Relaxed structures from a DFT study of Co on In's site in ZnInGaO4 (R3m)

They can include metastable forms and reference structures, such as a clean host or a free molecule. Learned potentials proposed many of the starting structures, and made any amorphous part.

A periodic cell (CoGa9In8O36Zn9), relaxed in r2SCAN with forces of up to 0.12 eV/Å left:
63
Lattice="-4.966 -8.6013 0 4.966 -8.6013 0 -1.6553 -4.7785 8.5883" pbc="T T T"
Zn -0.001 -17.203 0.02
Zn -0.007 -5.731 0.005
O 0.027 -15.247 0.531
O -3.281 -9.575 0.544
O 3.285 -9.604 0.531
O -1.638 -12.417 0.551
O 1.67 -12.434 0.612
O 0.003 -9.578 0.551
O -1.686 -6.681 0.56
O 1.665 -6.697 0.559
O -0.023 -3.802 0.559
O -0.004 -17.2 2.341
Ga 0.008 -15.317 2.533
O -1.634 -14.342 2.539
Ga -1.645 -12.419 2.525
O -3.307 -11.455 2.546
O 0.004 -11.47 2.536
Ga 0.001 -9.567 2.525
Ga 3.337 -9.55 2.533
Ga -3.335 -9.542 2.533
O -1.664 -8.609 2.544
O 1.672 -8.616 2.54
Ga -1.667 -6.689 2.537
Ga 1.661 -6.692 2.533
O -0.002 -5.732 2.494
Ga -0.006 -3.811 2.536
O 1.638 -14.344 2.599
Ga 1.657 -12.424 2.56
O 3.31 -11.448 2.596
O -1.476 -18.046 4.505
O -0.007 -15.503 4.507
O -3.314 -15.289 4.488
O -4.958 -12.435 4.499
O -1.659 -12.427 4.484
O 1.659 -12.425 4.508
O 0 -9.552 4.484
O -3.484 -9.456 4.499
O -1.641 -6.691 4.499
Co 0.001 -17.204 5.521
In -1.63 -14.38 5.528
In 1.633 -14.38 5.53
In -3.331 -11.423 5.527
In 3.34 -11.423 5.531
In -1.704 -8.605 5.529
In 1.708 -8.601 5.527
In -0.002 -11.465 5.553
In 0 -5.733 5.584
O -1.478 -16.347 6.543
O -4.958 -10.31 6.532
O -3.483 -7.751 6.531
O -3.29 -13.368 6.604
O -0.006 -13.396 6.588
O -1.671 -10.503 6.608
O 1.668 -10.498 6.589
O 0.002 -7.667 6.603
O -1.668 -4.769 6.623
Zn 0 -19.068 8.501
Zn -1.608 -16.275 8.524
Zn 1.615 -16.271 8.501
Zn -3.296 -19.11 8.565
Zn -3.305 -13.38 8.573
Zn 0.003 -13.396 8.563
Zn 0.002 -7.652 8.572

A periodic cell (CoGa9In8O36Zn9, atomic moments summing to 2 μB), relaxed in r2SCAN with forces of up to 0.15 eV/Å left:
63
Lattice="-4.966 -8.6013 0 4.966 -8.6013 0 -1.6553 -4.7785 8.5883" pbc="T T T"
Zn -0.003 -17.193 0.019
Zn -0.007 -5.738 0.003
O 0.007 -15.25 0.546
O -1.64 -12.397 0.54
O -3.293 -9.566 0.55
O 3.291 -9.597 0.532
O 1.675 -12.432 0.593
O 0.008 -9.574 0.554
O -1.662 -6.711 0.566
O 1.661 -6.703 0.552
O -0.027 -3.806 0.555
O -0.005 -17.177 2.378
Ga 0.004 -15.27 2.526
O -1.663 -14.315 2.504
O 1.669 -14.326 2.546
Ga -1.652 -12.403 2.522
Ga 1.668 -12.414 2.549
O 0.008 -11.471 2.523
O -3.317 -11.448 2.533
Ga 0.005 -9.569 2.525
Ga -3.344 -9.538 2.536
Ga 3.344 -9.544 2.532
O 1.68 -8.618 2.548
Ga -1.661 -6.697 2.533
Ga 1.661 -6.692 2.527
O 0.001 -5.737 2.493
Ga -0.006 -3.817 2.538
O 3.319 -11.438 2.589
O -1.667 -8.622 2.56
O -1.474 -18.068 4.529
O -3.31 -15.299 4.485
O -0.007 -15.336 4.454
O -4.961 -12.455 4.492
O -1.665 -12.4 4.479
O 1.669 -12.405 4.498
O 0.007 -9.555 4.48
O -3.478 -9.487 4.519
O -1.653 -6.701 4.496
Co -0.001 -17.211 5.54
In -1.625 -14.356 5.504
In 1.623 -14.354 5.508
In -1.694 -8.614 5.522
In 1.7 -8.604 5.53
In -3.338 -11.458 5.561
In 0.002 -11.463 5.551
In 3.344 -11.456 5.564
In -0.003 -5.745 5.579
O -1.481 -16.329 6.537
O -3.489 -7.742 6.521
O -3.284 -13.41 6.604
O -0.007 -13.381 6.593
O -4.958 -10.475 6.595
O -1.669 -10.501 6.608
O 1.669 -10.494 6.595
O -0.003 -7.673 6.605
O -1.68 -4.806 6.626
Zn -1.606 -16.268 8.53
Zn 1.62 -16.263 8.505
Zn -4.957 -10.503 8.544
Zn -3.305 -19.098 8.572
Zn -3.306 -13.395 8.568
Zn 0.005 -13.392 8.558
Zn -0.006 -7.643 8.574

A periodic cell (CoGa9In8O36Zn9, atomic moments summing to 3.9 μB), relaxed in r2SCAN:
63
Lattice="-4.966 -8.6013 0 4.966 -8.6013 0 -1.6553 -4.7785 8.5883" pbc="T T T"
Zn -4.961 -8.602 0.022
O 0.016 -15.263 0.544
O -3.282 -9.573 0.547
O 3.296 -9.59 0.54
O -1.65 -12.425 0.551
O 1.663 -12.426 0.585
O 0.005 -9.563 0.552
O -1.674 -6.685 0.554
O 1.659 -6.695 0.554
O -0.023 -3.811 0.553
O 0.009 -17.204 2.388
Ga 0.007 -15.309 2.538
O -1.644 -14.343 2.524
Ga -1.649 -12.426 2.523
Ga 1.657 -12.422 2.539
O -3.31 -11.471 2.522
O 0.002 -11.469 2.517
Ga -3.315 -9.554 2.532
Ga 0.008 -9.562 2.521
Ga 3.337 -9.549 2.538
O -1.65 -8.603 2.532
O 1.675 -8.61 2.529
Ga -1.662 -6.689 2.528
Ga 1.659 -6.693 2.529
O -0.001 -5.734 2.498
Ga -0.006 -3.817 2.529
O 1.649 -14.338 2.558
O 3.312 -11.453 2.567
O -1.53 -18.083 4.505
O -0.003 -15.414 4.496
O -3.317 -15.29 4.486
O -4.965 -12.429 4.492
O -1.653 -12.427 4.478
O 1.657 -12.42 4.491
O 0.012 -9.558 4.476
O -3.394 -9.514 4.481
O -1.655 -6.69 4.494
In -1.639 -14.364 5.532
In 1.64 -14.355 5.529
In -0.001 -11.464 5.548
In -3.321 -11.442 5.529
In 3.327 -11.444 5.536
In -1.68 -8.61 5.517
In 1.689 -8.599 5.537
Co 0.008 -17.202 5.567
In -0.004 -5.732 5.575
O -1.566 -16.296 6.584
O -3.299 -13.37 6.603
O -0.001 -13.39 6.595
O -1.666 -10.503 6.605
O 1.668 -10.502 6.595
O -4.962 -10.385 6.565
O -3.441 -7.723 6.55
O -0.009 -7.659 6.604
O -1.668 -4.774 6.625
Zn -0.004 -19.09 8.534
Zn -1.639 -16.259 8.55
Zn 1.63 -16.258 8.526
Zn -3.303 -13.379 8.57
Zn 0.007 -13.39 8.568
Zn -1.66 -10.512 8.584
Zn 1.665 -10.514 8.572
Zn -0.002 -7.655 8.574

A periodic cell (CoGa9In8O36Zn9, charge +2, atomic moments summing to 3.8 μB), relaxed in r2SCAN:
63
Lattice="-4.966 -8.6013 0 4.966 -8.6013 0 -1.6553 -4.7785 8.5883" pbc="T T T"
Zn 0.002 -11.471 0.01
Zn -4.945 -8.61 0.01
Zn -0.007 -5.73 -0.001
O 0.039 -15.254 0.491
O -1.66 -12.453 0.546
O -3.263 -9.583 0.532
O 3.296 -9.605 0.49
O 0.024 -9.54 0.547
O 1.666 -12.431 0.603
O -1.694 -6.656 0.555
O 1.664 -6.696 0.558
O -0.051 -3.806 0.555
O 0.019 -17.212 2.325
Ga 0.013 -15.334 2.504
O -1.611 -14.377 2.544
Ga -1.641 -12.447 2.525
O -3.304 -11.497 2.514
O -0.003 -11.466 2.477
Ga -3.282 -9.572 2.505
Ga 0.028 -9.559 2.526
Ga 3.356 -9.543 2.503
O -1.624 -8.591 2.514
O 1.715 -8.619 2.549
Ga -1.665 -6.686 2.541
O -0.002 -5.732 2.517
Ga -0.008 -3.814 2.541
O 1.621 -14.351 2.61
Ga 1.647 -12.417 2.56
O 3.307 -11.425 2.607
Ga 1.667 -6.696 2.553
O -3.348 -9.535 4.439
O -1.417 -18.002 4.541
O -0.019 -15.564 4.537
O -3.324 -15.285 4.509
O -1.632 -12.454 4.474
O -4.975 -12.401 4.521
O 1.648 -12.417 4.492
O 0.038 -9.564 4.475
O -1.681 -6.696 4.523
In 1.631 -14.352 5.509
In -0.001 -11.469 5.547
In -3.294 -11.439 5.482
In 3.315 -11.442 5.518
In -1.672 -8.632 5.481
Co -0.024 -17.189 5.583
In -1.663 -14.363 5.567
In 1.675 -8.581 5.569
In -0.012 -5.728 5.609
O -4.967 -10.214 6.542
O -3.582 -7.801 6.542
O -1.614 -16.271 6.629
O 0.01 -13.418 6.574
O -3.313 -13.328 6.61
O -1.67 -10.504 6.603
O 1.694 -10.501 6.575
O -0.047 -7.669 6.61
O -1.686 -4.764 6.623
Zn 0.013 -19.059 8.53
Zn 1.612 -16.282 8.536
Zn 0.009 -13.38 8.546
Zn 1.661 -10.521 8.549
Zn -3.298 -13.358 8.576
Zn -0.013 -7.668 8.575

A periodic cell (CoGa9In8O36Zn9, charge +4), relaxed in r2SCAN with forces of up to 0.19 eV/Å left:
63
Lattice="-4.966 -8.6013 0 4.966 -8.6013 0 -1.6553 -4.7785 8.5883" pbc="T T T"
Zn -0.001 -5.739 0.044
Zn -1.681 -8.562 0.067
O 0.008 -15.243 0.297
Zn 0.039 -11.438 0.282
O -1.641 -12.424 0.531
O -3.333 -9.565 0.535
O 3.292 -9.603 0.544
O 0.033 -9.502 0.546
O -0.014 -3.802 0.543
O 1.672 -12.472 0.605
O 1.715 -6.689 0.567
O -1.715 -6.634 0.608
Ga -0.031 -15.263 2.157
O -0.003 -17.094 2.435
O 0.011 -11.452 2.449
Ga -1.657 -12.399 2.522
O -3.318 -11.439 2.526
Ga 3.37 -9.551 2.534
Ga -3.355 -9.525 2.511
Ga 0.006 -9.528 2.538
O -1.685 -8.607 2.488
O -0.009 -5.747 2.495
Ga -0.007 -3.813 2.534
O -1.577 -14.336 2.61
Ga 1.649 -12.448 2.593
O 3.298 -11.461 2.599
Ga -1.706 -6.691 2.587
Ga 1.689 -6.67 2.553
O 1.518 -14.405 2.714
O 1.712 -8.6 2.677
O -1.363 -18.142 4.54
O -3.28 -15.214 4.532
O 1.619 -12.459 4.512
O -4.937 -12.442 4.508
O -1.648 -12.328 4.458
O -0.04 -9.57 4.459
O -3.448 -9.487 4.506
O -1.688 -6.723 4.53
O -0.413 -15.773 4.981
In 1.708 -8.601 5.313
In 3.314 -11.499 5.484
In -3.311 -11.437 5.512
Co 0.143 -17.429 5.561
In 1.624 -14.396 5.559
In -1.788 -14.109 5.561
In 0.018 -11.44 5.551
In -1.628 -8.625 5.584
In -0.026 -5.75 5.604
O -1.14 -16.199 6.254
O 1.712 -10.425 6.49
O -4.918 -10.347 6.545
O -3.451 -7.865 6.533
O -0.03 -13.417 6.553
O -1.669 -10.536 6.643
O 0.087 -7.685 6.584
O -1.704 -4.797 6.59
O -3.377 -13.298 6.682
Zn 1.612 -10.452 8.425
Zn 1.622 -16.287 8.535
Zn 0.034 -13.369 8.537
Zn -4.915 -10.462 8.476
Zn 0.002 -7.645 8.546
Zn -1.679 -4.831 8.528

A periodic cell (CoGa9In8O36Zn9, charge +4, atomic moments summing to 3.8 μB), relaxed in r2SCAN with forces of up to 0.18 eV/Å left:
63
Lattice="-4.966 -8.6013 0 4.966 -8.6013 0 -1.6553 -4.7785 8.5883" pbc="T T T"
Zn -0.017 -5.72 0.015
Zn -0.002 -17.199 0.058
O 0.036 -15.234 0.474
O -1.642 -12.418 0.533
O -3.266 -9.578 0.516
O 0.002 -9.57 0.533
O 3.282 -9.615 0.477
O 1.664 -6.696 0.534
O 1.686 -12.444 0.604
O -1.694 -6.674 0.562
O -0.028 -3.794 0.562
O -0.009 -17.199 2.231
Ga 0.006 -15.297 2.506
O -1.624 -14.35 2.515
Ga -1.641 -12.418 2.539
O 0.014 -11.478 2.475
Ga -3.315 -9.553 2.512
Ga -0.002 -9.574 2.542
Ga 3.316 -9.561 2.508
O 1.679 -8.624 2.517
Ga 1.665 -6.696 2.546
O 0.002 -5.734 2.495
O 1.626 -14.354 2.612
Ga 1.658 -12.428 2.585
O -3.31 -11.449 2.559
O 3.31 -11.438 2.606
O -1.672 -8.609 2.558
Ga -1.666 -6.687 2.566
Ga -0.006 -3.813 2.566
O -1.415 -18.003 4.502
O -0.013 -15.59 4.502
O -3.281 -15.307 4.51
O -4.974 -12.412 4.546
O -1.639 -12.425 4.481
O 1.657 -12.428 4.525
O 0.003 -9.571 4.483
O -3.552 -9.413 4.496
O -1.663 -6.685 4.545
Co -0.007 -17.205 5.531
In -1.646 -14.352 5.527
In 1.634 -14.364 5.527
In -3.304 -11.454 5.513
In 3.315 -11.435 5.528
In -1.665 -8.607 5.521
In 1.672 -8.602 5.527
In -0.005 -11.465 5.566
In 0.018 -5.743 5.612
O -4.957 -10.216 6.526
O -3.564 -7.801 6.532
O -1.405 -16.391 6.557
O -3.288 -13.364 6.616
O -0.003 -13.44 6.574
O -1.712 -10.48 6.605
O 1.7 -10.48 6.576
O 0.002 -7.668 6.617
O -1.667 -4.77 6.692
Zn 1.62 -16.29 8.518
Zn -0.015 -13.382 8.548
Zn -4.944 -10.459 8.516
Zn 1.649 -10.497 8.549
Zn -1.608 -16.272 8.584
Zn -3.292 -13.358 8.571
Zn -0.005 -7.665 8.573

A periodic cell (CoGa9In8O36Zn9, charge -2, atomic moments summing to 2.3 μB), relaxed in r2SCAN with forces of up to 0.15 eV/Å left:
63
Lattice="-4.966 -8.6013 0 4.966 -8.6013 0 -1.6553 -4.7785 8.5883" pbc="T T T"
Zn -4.963 -8.604 0.025
O -1.669 -6.688 0.545
O 1.662 -6.697 0.548
O -0.019 -3.816 0.544
O 0.014 -15.273 0.565
O -1.647 -12.425 0.554
O 1.66 -12.424 0.568
O -3.287 -9.573 0.553
O 0.007 -9.562 0.555
O 3.301 -9.582 0.561
O 0.008 -17.205 2.429
O -1.656 -14.337 2.501
O 1.662 -14.332 2.529
Ga -1.654 -12.426 2.528
Ga 1.659 -12.422 2.532
O -3.315 -11.482 2.491
O 0.001 -11.467 2.516
O 3.313 -11.467 2.54
Ga -3.305 -9.561 2.547
Ga 0.005 -9.555 2.527
O -1.646 -8.594 2.498
O 1.662 -8.6 2.509
Ga -1.656 -6.686 2.518
Ga 1.656 -6.69 2.524
O 0 -5.734 2.466
Ga -0.007 -3.824 2.519
Ga 0.007 -15.294 2.561
Ga 3.32 -9.557 2.564
O -1.618 -18.132 4.492
O -3.327 -15.282 4.466
O -0.005 -15.319 4.482
O -4.963 -12.446 4.471
O -1.658 -12.429 4.478
O 1.66 -12.424 4.487
O -3.318 -9.558 4.466
O 0.007 -9.55 4.478
O -1.637 -6.683 4.469
Co 0 -17.203 5.548
In -1.639 -14.369 5.546
In 1.641 -14.368 5.545
In -3.326 -11.435 5.547
In 3.331 -11.435 5.549
In -1.692 -8.604 5.541
In 1.695 -8.598 5.549
In 0.001 -11.465 5.555
In -0.002 -5.736 5.582
O -1.649 -16.246 6.601
O -3.299 -13.37 6.606
O -0.001 -13.375 6.614
O -4.962 -10.484 6.585
O -1.649 -10.513 6.62
O 1.653 -10.51 6.618
O -3.347 -7.668 6.57
O -0.006 -7.662 6.609
O -1.665 -4.773 6.626
Zn -0.005 -19.1 8.529
Zn -1.646 -16.252 8.539
Zn 1.638 -16.249 8.514
Zn -3.296 -19.116 8.583
Zn -3.303 -13.381 8.569
Zn 0.01 -13.391 8.576
Zn -1.657 -10.516 8.585
Zn -0.002 -7.659 8.573

A periodic cell (CoGa9In8O36Zn9, charge -2), relaxed in r2SCAN with forces of up to 0.23 eV/Å left:
63
Lattice="-4.966 -8.6013 0 4.966 -8.6013 0 -1.6553 -4.7785 8.5883" pbc="T T T"
Zn -4.963 -8.603 0.018
Zn -0.004 -5.733 0.006
O 0.035 -15.248 0.523
O -1.636 -12.421 0.548
O -3.277 -9.578 0.538
O 0.006 -9.578 0.548
O 3.291 -9.609 0.523
O 1.671 -12.435 0.607
O -1.689 -6.678 0.553
O 1.668 -6.699 0.556
O -0.027 -3.802 0.552
O -0.003 -17.199 2.329
Ga 0.008 -15.318 2.535
O -1.631 -14.346 2.528
Ga -1.646 -12.423 2.527
O -3.309 -11.46 2.537
O 0.003 -11.469 2.532
Ga 0.004 -9.565 2.527
Ga -3.33 -9.545 2.53
Ga 3.339 -9.549 2.534
O -1.661 -8.605 2.534
O 1.677 -8.617 2.531
Ga -1.669 -6.686 2.535
Ga 1.661 -6.692 2.536
O -0.004 -5.73 2.483
Ga -0.009 -3.812 2.535
O 1.633 -14.34 2.595
Ga 1.654 -12.423 2.56
O 3.305 -11.445 2.593
O -1.48 -18.047 4.504
O -0.008 -15.493 4.504
O -3.32 -15.284 4.488
O -4.962 -12.436 4.498
O -1.656 -12.434 4.484
O 1.657 -12.424 4.508
O 0.006 -9.551 4.484
O -3.482 -9.457 4.495
O -1.642 -6.687 4.498
Co 0 -17.203 5.516
In -1.634 -14.383 5.547
In 1.631 -14.382 5.539
In -3.33 -11.425 5.532
In 3.339 -11.422 5.54
In -1.702 -8.605 5.535
In 1.707 -8.595 5.545
In -0.003 -11.466 5.561
In -0.002 -5.732 5.602
O -1.47 -16.353 6.548
O -4.959 -10.295 6.529
O -3.501 -7.762 6.528
O -3.293 -13.359 6.612
O -0.003 -13.396 6.596
O -1.669 -10.505 6.615
O 1.668 -10.5 6.597
O -0.006 -7.669 6.611
O -1.672 -4.766 6.628
Zn 0.002 -19.068 8.494
Zn -1.612 -16.273 8.522
Zn 1.616 -16.273 8.495
Zn -3.295 -19.114 8.568
Zn -3.302 -13.379 8.575
Zn 0.007 -13.396 8.567
Zn 0.003 -7.656 8.574

A periodic cell (CoGa9In8O36Zn9, charge -1, atomic moments summing to 2.9 μB), relaxed in r2SCAN with forces of up to 0.13 eV/Å left:
63
Lattice="-4.966 -8.6013 0 4.966 -8.6013 0 -1.6553 -4.7785 8.5883" pbc="T T T"
Zn 0.001 -17.204 0.027
O -1.668 -6.688 0.548
O 1.661 -6.694 0.549
O -0.008 -3.815 0.548
O 0.012 -15.27 0.564
O -1.648 -12.421 0.556
O 1.657 -12.425 0.575
O -3.29 -9.571 0.558
O 0.001 -9.566 0.556
O 3.298 -9.578 0.565
O 0.005 -17.204 2.423
O -1.654 -14.336 2.504
O 1.66 -14.335 2.534
Ga -1.651 -12.424 2.528
Ga 1.66 -12.425 2.534
O -3.309 -11.475 2.503
O 0.003 -11.469 2.526
O 3.314 -11.471 2.533
Ga 0.003 -9.56 2.528
O -1.648 -8.598 2.502
O 1.657 -8.601 2.504
Ga -1.657 -6.686 2.521
Ga 1.657 -6.69 2.524
O 0.002 -5.734 2.471
Ga -0.003 -3.822 2.521
Ga 0.006 -15.299 2.56
Ga -3.312 -9.555 2.554
Ga 3.321 -9.557 2.56
O -1.622 -18.136 4.483
O -3.327 -15.282 4.467
O -0.002 -15.332 4.483
O -4.963 -12.447 4.47
O -1.659 -12.429 4.479
O 1.663 -12.428 4.488
O 0.002 -9.552 4.478
O -3.333 -9.543 4.475
O -1.634 -6.682 4.471
In -1.636 -14.371 5.541
In 1.64 -14.369 5.543
In 0.003 -11.469 5.544
In -3.331 -11.435 5.539
In 3.333 -11.437 5.544
In -1.694 -8.6 5.539
In 1.696 -8.6 5.541
Co 0.001 -17.203 5.551
In -0.002 -5.732 5.571
O -1.633 -16.26 6.589
O -3.302 -13.373 6.605
O -0.002 -13.373 6.612
O -4.963 -10.474 6.582
O -1.649 -10.516 6.613
O 1.65 -10.513 6.613
O -3.34 -7.665 6.582
O 0 -7.655 6.604
O -1.661 -4.773 6.629
Zn -0.005 -19.099 8.527
Zn -1.642 -16.255 8.534
Zn 1.64 -16.25 8.527
Zn -3.298 -19.115 8.58
Zn -3.307 -13.382 8.572
Zn 0.006 -13.392 8.579
Zn -1.658 -10.513 8.581
Zn 0.003 -7.65 8.571

A periodic cell (CoGa9In8O36Zn9, charge +1, atomic moments summing to 1 μB), relaxed in r2SCAN with forces of up to 0.18 eV/Å left:
63
Lattice="-4.966 -8.6013 0 4.966 -8.6013 0 -1.6553 -4.7785 8.5883" pbc="T T T"
Zn -4.963 -8.609 0.014
Zn -0.005 -5.74 0.013
O 0.032 -15.249 0.514
O -1.642 -12.429 0.548
O -3.278 -9.583 0.537
O 0.006 -9.577 0.549
O 3.284 -9.615 0.513
O 1.678 -12.446 0.613
O -1.69 -6.685 0.569
O 1.669 -6.706 0.564
O -0.026 -3.809 0.568
O -0.003 -17.205 2.333
Ga 0.01 -15.325 2.504
Ga -1.642 -12.427 2.522
O 0.006 -11.476 2.518
Ga 0.005 -9.573 2.523
Ga 3.341 -9.555 2.504
Ga -3.333 -9.549 2.508
Ga -1.669 -6.696 2.547
Ga 1.667 -6.701 2.541
O 0 -5.74 2.511
Ga -0.005 -3.817 2.547
O -1.621 -14.355 2.558
O 1.629 -14.354 2.629
Ga 1.655 -12.429 2.564
O -3.306 -11.455 2.566
O 3.31 -11.443 2.616
O -1.668 -8.618 2.567
O 1.686 -8.628 2.563
O -1.44 -18.03 4.528
O -0.009 -15.549 4.527
O -3.305 -15.298 4.505
O -4.96 -12.427 4.517
O -1.648 -12.429 4.479
O 1.653 -12.424 4.505
O 0.004 -9.566 4.48
O -3.506 -9.448 4.514
O -1.651 -6.702 4.519
Co 0.003 -17.208 5.536
In -1.636 -14.367 5.523
In 1.643 -14.365 5.522
In -3.312 -11.448 5.519
In 3.326 -11.448 5.525
In -1.677 -8.616 5.523
In 1.688 -8.607 5.522
In 0 -11.47 5.555
In 0.001 -5.737 5.595
O -1.447 -16.371 6.546
O -4.953 -10.271 6.523
O -3.518 -7.783 6.523
O -3.288 -13.372 6.608
O -0.001 -13.415 6.575
O -1.679 -10.503 6.606
O 1.683 -10.496 6.577
O 0.003 -7.673 6.608
O -1.667 -4.774 6.623
Zn 0.008 -19.075 8.513
Zn 1.62 -16.285 8.521
Zn -1.61 -16.282 8.561
Zn -3.303 -13.382 8.575
Zn 0.002 -13.398 8.553
Zn 1.665 -10.517 8.556
Zn -0.001 -7.662 8.574

A periodic cell (CoGa9In8O36Zn9, charge +1, atomic moments summing to 2.9 μB), relaxed in r2SCAN with forces of up to 0.24 eV/Å left:
63
Lattice="-4.966 -8.6013 0 4.966 -8.6013 0 -1.6553 -4.7785 8.5883" pbc="T T T"
Zn -4.946 -8.609 0.01
Zn -0.002 -5.736 0.003
O 0.036 -15.256 0.512
O -1.656 -12.444 0.548
O -3.266 -9.581 0.536
O 3.3 -9.61 0.504
O 1.665 -12.427 0.611
O 0.019 -9.547 0.551
O -1.692 -6.659 0.559
O 1.667 -6.7 0.563
O -0.048 -3.81 0.558
O 0.021 -17.215 2.352
Ga 0.016 -15.334 2.508
Ga -1.644 -12.44 2.517
O -3.308 -11.488 2.517
O -0.003 -11.467 2.494
Ga -3.292 -9.567 2.509
Ga 0.023 -9.56 2.517
Ga 3.359 -9.547 2.498
O -1.633 -8.595 2.527
Ga -1.667 -6.686 2.537
Ga 1.665 -6.696 2.541
O -0.002 -5.735 2.514
Ga -0.009 -3.816 2.538
O -1.616 -14.369 2.551
O 1.627 -14.347 2.619
Ga 1.649 -12.417 2.557
O 3.309 -11.43 2.622
O 1.711 -8.621 2.561
O -1.431 -18.016 4.539
O -0.021 -15.527 4.53
O -3.321 -15.288 4.502
O -4.967 -12.412 4.511
O -1.638 -12.442 4.471
O 1.647 -12.413 4.496
O 0.033 -9.567 4.472
O -3.361 -9.53 4.451
O -1.672 -6.698 4.516
In 1.635 -14.347 5.513
In -3.303 -11.437 5.491
In 3.323 -11.447 5.516
In -1.674 -8.633 5.481
Co -0.025 -17.185 5.559
In -1.671 -14.35 5.555
In -0.003 -11.469 5.553
In 1.662 -8.576 5.56
In -0.009 -5.727 5.592
O -4.96 -10.24 6.538
O -3.557 -7.791 6.524
O -1.585 -16.287 6.6
O -0.001 -13.413 6.575
O -3.319 -13.332 6.611
O -1.673 -10.502 6.605
O 1.689 -10.493 6.573
O -0.051 -7.663 6.61
O -1.679 -4.766 6.617
Zn 0.004 -19.061 8.526
Zn 1.613 -16.282 8.521
Zn -1.645 -16.254 8.585
Zn -3.295 -13.362 8.579
Zn 0.015 -13.389 8.552
Zn 1.669 -10.522 8.558
Zn -0.011 -7.668 8.581

A periodic cell (CoGa9In8O36Zn9, charge +3, atomic moments summing to 1 μB), relaxed in r2SCAN with forces of up to 0.13 eV/Å left:
63
Lattice="-4.966 -8.6013 0 4.966 -8.6013 0 -1.6553 -4.7785 8.5883" pbc="T T T"
Zn -0.002 -5.741 0.036
Zn -1.686 -8.559 0.057
O 0.002 -15.241 0.291
Zn 0.035 -11.436 0.289
O -1.645 -12.418 0.532
O -3.336 -9.561 0.537
O 3.29 -9.595 0.545
O 1.664 -12.464 0.609
O 0.026 -9.501 0.55
O 1.713 -6.69 0.574
O -1.709 -6.639 0.614
O -0.009 -3.809 0.555
Ga -0.029 -15.259 2.139
O -0.008 -17.086 2.447
Ga -1.662 -12.398 2.511
O -3.317 -11.438 2.539
O 0.01 -11.449 2.46
Ga 3.367 -9.551 2.52
Ga -3.355 -9.525 2.488
Ga 0 -9.524 2.533
O -1.685 -8.612 2.517
Ga 1.692 -6.672 2.541
O 0.003 -5.759 2.525
Ga -0.002 -3.827 2.532
O -1.571 -14.335 2.618
Ga 1.651 -12.451 2.584
O 3.301 -11.462 2.594
Ga -1.695 -6.696 2.573
O 1.519 -14.409 2.711
O 1.709 -8.604 2.683
O -1.373 -18.147 4.531
O -3.267 -15.229 4.533
O 1.624 -12.457 4.504
O -4.942 -12.447 4.503
O -1.646 -12.327 4.451
O -0.037 -9.567 4.458
O -3.455 -9.482 4.497
O -1.697 -6.722 4.526
O -0.445 -15.776 4.984
In 1.706 -8.611 5.324
In 3.323 -11.496 5.49
In -3.316 -11.43 5.509
Co 0.14 -17.419 5.564
In 1.634 -14.388 5.571
In -1.781 -14.106 5.559
In 0.021 -11.44 5.56
In -1.634 -8.626 5.587
In -0.025 -5.747 5.59
O -1.134 -16.198 6.278
O -4.917 -10.355 6.545
O 1.715 -10.428 6.488
O -3.449 -7.854 6.537
O -0.022 -13.423 6.55
O -1.661 -10.533 6.625
O 0.081 -7.68 6.57
O -1.699 -4.796 6.583
O -3.369 -13.301 6.667
Zn 1.604 -10.448 8.428
Zn 0.028 -13.365 8.544
Zn -4.909 -10.464 8.484
Zn -0.007 -7.642 8.542
Zn -1.676 -4.83 8.525
Zn -3.333 -7.687 8.561

A periodic cell (CoGa9In8O36Zn9, charge +3, atomic moments summing to 2.9 μB), relaxed in r2SCAN with forces of up to 0.12 eV/Å left:
63
Lattice="-4.966 -8.6013 0 4.966 -8.6013 0 -1.6553 -4.7785 8.5883" pbc="T T T"
Zn -1.691 -8.558 0.03
Zn 0.002 -5.736 0.017
Zn -1.656 -2.893 -0.001
O -0.009 -15.258 0.301
Zn 0.03 -11.439 0.27
O -1.643 -12.425 0.533
O -3.338 -9.556 0.531
O -0.001 -9.512 0.533
O 1.661 -12.462 0.577
O 3.289 -9.574 0.56
O 1.693 -6.673 0.565
O -1.687 -6.644 0.603
O 0.02 -3.819 0.554
Ga -0.038 -15.284 2.158
O 0.015 -11.449 2.448
O -0.018 -17.108 2.486
Ga -1.655 -12.403 2.503
O 3.298 -11.495 2.541
Ga 3.321 -9.56 2.533
Ga -3.358 -9.52 2.474
Ga -0.018 -9.518 2.52
O -1.7 -8.602 2.521
Ga 1.682 -6.668 2.53
Ga 0.008 -3.817 2.52
O 1.53 -14.413 2.64
O -1.575 -14.345 2.619
Ga 1.647 -12.467 2.569
O -3.306 -11.424 2.55
O 1.66 -8.581 2.607
Ga -1.689 -6.687 2.574
O 0.007 -5.741 2.556
O -1.631 -12.346 4.438
O -0.048 -9.569 4.449
O -1.547 -18.185 4.479
O -3.254 -15.237 4.529
O 1.603 -12.497 4.491
O -4.936 -12.396 4.503
O -3.427 -9.459 4.526
O -1.689 -6.688 4.513
O -0.424 -15.808 5.046
In 1.683 -8.622 5.332
In 3.278 -11.495 5.452
In -3.284 -11.449 5.494
Co 0.19 -17.472 5.63
In 1.662 -14.379 5.642
In -1.764 -14.124 5.55
In 0.015 -11.443 5.551
In -1.61 -8.595 5.597
In -0.014 -5.732 5.56
O -1.101 -16.244 6.314
O 1.687 -10.452 6.507
O -0.03 -13.413 6.566
O -3.36 -13.304 6.649
O -1.676 -10.53 6.611
O -4.93 -10.351 6.567
O -3.317 -7.736 6.599
O 0.11 -7.661 6.571
O -1.662 -4.757 6.582
Zn 1.6 -10.462 8.439
Zn -4.929 -10.486 8.546
Zn 0.003 -7.641 8.538
Zn -1.683 -4.834 8.523
Zn 0.013 -13.359 8.567
